DFT results

We ran DFT (PBEsol) on AlBNP in P3m1 (-3% biaxial strain in the (0001) plane, other dimensions held) and found that its hole mass (harmonic mean over directions) is 0.389 m_e, its energy relative to the unstrained cell is 31.41 meV/atom and its mean in-plane stress, positive in tension is -15.55 GPa.
When monoclinic AlAuSSe in Cc is calculated with DFT (PBE), the hole mass (harmonic mean over directions) is 0.446 m_e.
We ran WC on tetragonal yttrium orthotantalate in P-4m2 and found that its hole mass (harmonic mean over directions) is 1.342 m_e.
We ran GFN1-xTB (tight binding) on trigonal ordered Mo0.5W0.5Se2 in P-3m1 (uniaxially strained by +2.4% along [11-20]) and found that its hole mass (harmonic mean over directions) is 0.730 m_e, its energy relative to the unstrained cell is 4.819 meV/atom and its uniaxial stress, positive in tension is 3.249 GPa.
When hexagonal molybdenum sulfoselenide in P-6m2 (+1.5% biaxial strain in (0001), no Poisson relaxation) is calculated with DFT-LDA, the hole mass (harmonic mean over directions) is 0.756 m_e.
When orthorhombic hafnium tin oxide (HfSnO4) in Cmmm (+1.6% (100) biaxial strain) is calculated with DFT (PBE), the hole mass (harmonic mean over directions) is 1.796 m_e, the energy relative to the unstrained cell is 9.179 meV/atom and the mean in-plane stress, positive in tension is 7.327 GPa.
We ran GLLB-SC on tetragonal BaTiO3 in P4mm (-1% uniaxial strain along [100]) (remark: doubtful) and found that its hole mass (harmonic mean over directions) is 1.344 m_e.
We ran r2SCAN+rVV10 on α-plumbous oxide in P4/nmm (remark: doubtful) and found that its hole mass (harmonic mean over directions) is 2.173 m_e.
We ran DFT (PBEsol) on Mg3Zn5O8 in Pm (+1% uniaxial strain along [001]) and found that its hole mass (harmonic mean over directions) is 0.791 m_e, its energy relative to the unstrained cell is 0.366 meV/atom and its uniaxial stress, positive in tension is 1.137 GPa.
When ScYN2 in P3m1 (on the lattice of ScInN2) is calculated with DFT (r2SCAN) (remark: doubtful), the hole mass (harmonic mean over directions) is 2.727 m_e.
When alpha-beryllium dichloride in Ibam is calculated with DFT-LDA, the hole mass (harmonic mean over directions) is 3.022 m_e.
We ran rev-vdW-DF2 on alpha-germanium(II) sulfide (+3.6% (100) biaxial strain) (remark: doubtful) and found that its hole mass (harmonic mean over directions) is 0.586 m_e. Experiment gives unstrained GeS (orthorhombic layered, Pnma) a hole mass of 1.59 m_e (along b, 77 K, ARPES).
We ran GFN1-xTB (tight binding) on monoclinic ordered Si2.5Ge0.5N4 in Cc (uniaxially strained by -0.8% along [100]) and found that its hole mass (harmonic mean over directions) is 2.419 m_e, its energy relative to the unstrained cell is 0.507 meV/atom and its uniaxial stress, positive in tension is -1.745 GPa.
When Ge8SSe7 in Pm (-3% biaxial strain in the (001) plane) is calculated with LAK, the hole mass (harmonic mean over directions) is 0.261 m_e.
We ran DFT (r2SCAN) on cubic lithium calcium bromide (LiCaBr3) in Pm-3m (remark: doubtful) and found that its hole mass (harmonic mean over directions) is 1.436 m_e.
We ran DFT (PBEsol) on cubic calcium zinc oxide (Ca3ZnO4) in Pm-3m (remark: doubtful) and found that its hole mass (harmonic mean over directions) is 1.056 m_e.
When orthorhombic ordered W0.25Mo0.75S2 in Pmm2 (+1% (010) biaxial strain) is calculated with GFN1-xTB (tight binding) (remark: doubtful: it relaxed to a cell whose proportions differ from the given one's by over 8%), the hole mass (harmonic mean over directions) is 0.900 m_e, the energy relative to the unstrained cell is 2.152 meV/atom and the mean in-plane stress, positive in tension is 1.936 GPa.
When Sc2Ga2AlN5 in C2/m is calculated with DFT (PBEsol), the hole mass (harmonic mean over directions) is 0.565 m_e.
When orthorhombic lithium lead hafnium selenide (Li2PbHfSe4) in Pmm2 is calculated with GLLB-SC (remark: doubtful), the hole mass (harmonic mean over directions) is 0.542 m_e.
When tetragonal ordered KCl0.5Br0.5 in P4/mmm is calculated with DFT (PBE), the hole mass (harmonic mean over directions) is 1.534 m_e.
When trigonal lead tin molybdenum oxide (PbSnMoO6) in P312 is calculated with DFT (PBE), the hole mass (harmonic mean over directions) is 0.652 m_e.
We ran DFT (PBEsol) on trigonal strontium barium fluoride (SrBa2F6) in P-3m1 (shear strain of +3.38% between the [0001] and [11-20] directions) (remark: doubtful) and found that its hole mass (harmonic mean over directions) is 5.169 m_e.
We ran DFT (PBEsol) on orthorhombic ordered Sn0.25Si0.75O2 in Immm (-2% (001) biaxial strain) and found that its hole mass (harmonic mean over directions) is 1.387 m_e.
We ran rev-vdW-DF2 on monoclinic InB5N6 in Cm (remark: doubtful) and found that its hole mass (harmonic mean over directions) is 0.987 m_e.